| Formula | Symmetry | Theory | Result | observed |
|---|---|---|---|---|
| Tl2Ba2CaCu2O8 | I4/mmm | PBE+D3 | a-axis length 3.849 Å; lattice parameter c 29.971 Å | a = 3.855, c = 29.318 Å (O8+delta) |
| GdScO3 | Pnma | r²SCANh | a-axis length 5.741 Å; cell length b 7.933 Å; lattice parameter c 5.473 Å | a = 5.745, b = 7.931, c = 5.481 Å (orthorhombic perovskite, Pnma setting, powder X-ray diffraction, on the paper's own axes) |